First-principles data

* MgZr3 [No. 221]: PBEsol volume 21.6 Å^3/atom
* NbWO5 [No. 107], P = 8 GPa: PBEsol DOS within ~0.2 eV of E_F 0.257 states/eV per atom
* Au4InGe [P-6m2]: PET-MAD-S 1.6 (machine-learned potential) volume 18.6 Å^3/atom
* Al3P2As [P3m1]: WC reciprocal of the direction-averaged inverse hole effective mass 0.312 m_0
* rocksalt lead telluride: PET-MAD-S 1.6 (machine-learned potential) (remark: without LO-TO splitting) highest phonon wavenumber at q = 0 (without LO–TO splitting) 34 cm⁻¹; vs experimental value: highest zone-centre phonon = 18 cm⁻¹ (rock salt, 5 K, optical spectroscopy)
* Ba3ZrTi2O9 [No. 35], ε_biax = -0.8% in the (100) plane: PBEsol volume 13.2 Å^3/atom
* gold(III) sulfide [No. 43]: PBE (remark: doubtful) formation enthalpy 0.07 eV/atom
* TiVCo2Si2 [No. 31], ε_biax = -1.5% in the (001) plane: PBE lattice parameter a 3.567 Å, length of lattice vector b 5.943 Å, lattice constant c 6.959 Å, D_calc 6.141 g/cm^3, nearest-neighbor distance averaged over all atoms 2.346 Å, shortest V–X distance (X in the first shell) 2.512 Å